{"compound": "Cr2As", "space_group": "Fm-3m, cubic", "method": "HSE", "remark": "not the ground state; doubtful", "average volume per atom [A^3/atom]": 20.0, "lab value": "Cr2As (P4/nmm): volume 13.64 Å³/atom (diffraction)"}
{"compound": "antifluorite Li2S", "space_group": "Fm-3m", "method": "PBEsol+D3(BJ)", "average volume per atom [A^3/atom]": 14.5, "lab value": "volume 15.62 Å³/atom (diffraction)"}